Task: estimate the DFT-PBEsol result for tetragonal aluminum phosphate [I-4] (biaxially strained by -1.5% in the (001) plane).
Answer: calculated widest gap near the Fermi level 5.811 eV and calculated gap between filled and empty levels 5.811 eV
Measurements on unstrained AlPO4 (phase not stated) find an optical gap of 8.1 eV.

Q: What does DFT (LDA) give for germanium on the gallium site (GeGa) (site 1 of 2) in monoclinic As4BGa2In [Pm] (1 in every 8 substituted) (remark: doubtful: it includes the strain energy of another functional's geometry)?
A: The substitution energy is 1.1 eV.

Task: estimate the DFT-PBEsol result for a (110) slab of tetragonal Al2CuNi [P4/mmm] (film 8.3 angstroms in thickness).
Answer: density of states within about 0.2 eV of the Fermi level 0.380 states/eV per atom

Task: estimate the PET-MAD-S 1.6 (machine-learned potential) result for silicon on the gallium site (SiGa) in orthorhombic ordered Ga0.5Al0.5N [Pmn21] (1 in every 8 substituted).
Answer: substitution energy -1.6 eV

Q: What does DFT-PBEsol give for a neutral oxygen vacancy (VO) (next to 2 Ge and 1 Ti) in orthorhombic ordered Hf0.5Ti0.5GeO4 [Immm] (36-site supercell)?
A: The mean outward shift of the defect site's first shell of neighbours is 0.076 Å and the largest shift of a host atom is 0.207 Å.

Q: What does rev-vdW-DF2 give for trigonal Al2C4TaTi5 [P3m1] (remark: doubtful: it includes the strain energy of another functional's geometry)?
A: The energy of formation is -0.8 eV/atom.

Q: What does DFT-PBEsol give for monoclinic Pd4Si4TiV3 [Pm]?
A: The volume is 14 Å³/atom.

Task: estimate the DFT-PBEsol result for neutral lithium in an interstitial position (Li_i) in hexagonal O8Pb6Si [P63mc] (30-site supercell).
Answer: largest shift of a host atom 0.398 Å

Task: estimate the PBE+D3(BJ) result for a neutral Ga-on-Al antisite in GaAlP2 [I-42d] (32-atom cell, from the pure elements) (remark: doubtful: it includes the strain energy of another functional's geometry).
Answer: defect formation energy 0.4 eV

Task: estimate the DFT-PBEsol result for Ti substituting for Sc (6-fold site) in Sc2ZnO4 [R3m] (1 in 8).
Answer: lattice constant a 3.347 Å, lattice constant c 25.95 Å, mean distance from the doped site to its 6 nearest neighbours 2.089 Å and change in volume per atom -0.861 %

Q: What does DFT-PBEsol give for a (100) slab of orthorhombic ordered In0.5Ga0.5P [Pmn21] (film 6.0 angstroms in thickness)?
A: The mean distance to the nearest neighbour is 2.385 Å, the distance between the film's outermost nuclei is 4.589 Å and the shortest distance between two atoms is 2.313 Å.

Task: estimate the DFT-PBE result for TaAl [P4/mmm] (remark: doubtful: it includes the strain energy of another functional's geometry).
Answer: energy of formation -0.2 eV/atom
Experimentally, TaAl (phase not stated) has a formation enthalpy of -19.2 kcal/mol (298 K).

Task: estimate the DFT-PBE result for cadmium on the thallium site (CdTl) in tetragonal thallium iodide [I4/mmm] (+1% biaxial strain in the (001) plane, 1/16 doping) (remark: doubtful).
Answer: net spin moment of the cell 0.500 μB and largest spin moment on one atom 0.200 μB

Task: estimate the DFT-PBEsol result for the (11-20) surface of TaWN2 [P3m1] (6.1 Å film).
Answer: electron affinity 3.9 eV

Q: What does MS2 give for ruthenium?
A: The density of states within about 0.2 eV of the Fermi level is 0.779 states/eV per atom.

Task: estimate the MACE-MPA-0 (machine-learned potential) result for PbHfO3 [Pnma] (remark: doubtful).
Answer: volume 14 Å³/atom
When PbHfO3 (Pbam) is measured, the volume is 14.12 Å³/atom (diffraction).

Task: estimate the DFT-PBE result for a (010) slab of monoclinic ordered In0.2Ga0.4Al0.4As [Cm] (film 8.2 angstroms in thickness).
Answer: surface energy 0.6 J/m2

Q: What does DFT-PBE give for a neutral hafnium vacancy (VHf) in rhombohedral C3HfNb2Ta [R3m] (28-site supercell)?
A: The density of states within about 0.4 eV of the Fermi level is 0.413 states/eV per atom.

Q: What does DFT-PBE give for rhombohedral ordered Mg2AsBr0.25Cl0.75 [R-3m]?
A: The density is 3.157 g/cm³, the mean distance to the nearest neighbour is 2.730 Å, the lattice constant a is 8.038 Å, the lattice constant c is 19.18 Å, the mean distance from Br to its 6 nearest neighbours is 3.039 Å and the mean distance from Cl to its 6 nearest neighbours is 3.027 Å.

Task: estimate the DFT (LDA) result for a (010) slab of orthorhombic aluminum niobate [Cmmm] (film 9.7 angstroms in thickness).
Answer: ionization energy 7.4 eV

Task: estimate the r2SCAN+rVV10 result for a freestanding sheet of monoclinic ordered GeSb2Se1.5Te2.5 [Cm] (2-layer slab) (remark: doubtful).
Answer: ionization energy 5.9 eV

Q: What does DFT-r2SCAN give for triclinic ordered LaB2O4Br0.5Cl0.5 [P1]?
A: The energy of formation is -3.0 eV/atom.

Task: estimate the LAK result for a freestanding sheet of SSc2SeTe (remark: doubtful: it includes the strain energy of another functional's geometry).
Answer: energy of formation -1.6 eV/atom

Q: What does PET-OMat-S (machine-learned potential) give for tetragonal GaGePt12Sn2 [I4/mmm]?
A: The highest zone-centre vibration of the computed cell is 181.8 cm⁻¹ and the energy of mixing from Pt6GaSn and Pt6GeSn in the P4/mmm structure is -4.844 meV/atom.